{"compound": "Zr6WGa2", "space_group": "P-62m", "method": "r2SCAN", "V/N [Å³ per atom]": 20.9}
{"compound": "K3Ac2BiS6", "space_group": "C2/m", "method": "r2SCAN+rVV10", "enthalpy of formation [eV atom⁻¹]": -1.78}
{"compound": "URu₂Rh", "space_group": "P4/mmm, #123", "method": "r2SCAN", "color coordinate L*": 83, "a* value": 4, "b*": -1, "CIELAB chroma C*": 4}
{"compound": "BaAgF₅", "space_group": "P1̄, #2", "method": "r2SCAN", "modulus of rigidity [GPa]": 11.8, "modulus of elasticity [GPa]": 31.9, "Poisson's coefficient ν": 0.35, "calculated density [g/cc]": 5.30, "inverse volume compressibility [GPa]": 34.2, "universal anisotropy": 7.5}
{"compound": "BaSO4", "space_group": "Pnma", "method": "r2SCAN", "EFG tensor eigenvalue Vzz for Ba [×10²¹ V/m²]": -6.25, "EFG asymmetry parameter η at the Ba site": 0.94, "Ba NQCC (absolute value) [MHz]": 35.6, "highest zero-field quadrupole resonance frequency of the Ba nuclei [MHz]": 20.3, "EFG tensor eigenvalue Vzz for S [×10²¹ V/m²]": -0.83, "EFG asymmetry parameter η at the S site": 0.79, "experimental value": "field gradient asymmetry 0.68 (for S, by solid-state NMR)"}
{"compound": "MoMnIr6", "space_group": "P4/mmm", "method": "r2SCAN", "interband ε2 at 0.5 eV": 94, "interband ε2 at 0.75 eV": 63, "interband ε2 at 1 eV": 54, "interband ε2 at 1.25 eV": 50, "interband ε2 at 1.5 eV": 52, "interband ε2 at 2 eV": 50}
{"compound": "MgMnV₅O₁₂", "space_group": "P1, #1", "method": "r2SCAN+U", "bulk modulus K [GPa]": 90}
{"compound": "K3LiU2S6", "space_group": "C2/m", "method": "HSE06", "calculated smallest direct gap [eV]": 2.39}
{"compound": "CrSnS₂", "space_group": "C2/m, #12", "method": "r2SCAN", "EFG tensor eigenvalue Vzz for Cr [×10²¹ V/m²]": 0.77, "EFG asymmetry parameter η at the Cr site": 0.52, "Cr NQCC (absolute value) [MHz]": 2.79, "highest zero-field quadrupole resonance frequency of the Cr nuclei [MHz]": 1.46, "EFG tensor eigenvalue Vzz for Sn [×10²¹ V/m²]": 4.23, "EFG asymmetry parameter η at the Sn site": 0.36}
{"compound": "La₃Ir₃Zn₂", "space_group": "Cmcm, #63", "method": "r2SCAN", "optical reflectivity R at 450 nm [%]": 54, "optical reflectivity R at 550 nm [%]": 55, "optical reflectivity R at 633 nm [%]": 55, "optical reflectivity R at 650 nm [%]": 54}
{"compound": "C₁₄H₁₀O₄N₂", "space_group": "P1̄, #2", "method": "r2SCAN + SOC", "spin splitting of the valence band [meV]": 0.00, "valence-band spin-splitting strength αv [eV Å]": 0.00, "spin-splitting energy ΔE (CB) [meV]": 0.00, "k-linear conduction-band spin-splitting coefficient [eV Å]": 0.00}
{"compound": "K₂BiSbS₄", "space_group": "P2/m, #10", "method": "r2SCAN+rVV10 shifted to the HSE06 gap", "refractive index extrapolated to infinite wavelength": 2.82, "ε∞": 7.93, "589 nm refractive index": 3.21, "static electronic birefringence": 0.282, "double refraction for 589 nm light": 0.375, "photon energy hν at the 1 per micron onset of direct absorption [eV]": 2.34}